Simulation summary

hexagonal cadmium(II) sulfide, (11-20)-plane biaxial strain: +1% | r2SCAN meta-GGA | calculated direct gap E_g,dir: 1.538 eV [observed: unstrained CdS (P63mc): band gap = 2.42 eV]
tetragonal TiPS in P4/nmm, #129 | SCAN (remark: doubtful: it includes the strain energy of another functional's geometry) | ΔH_f: -1.1 eV per atom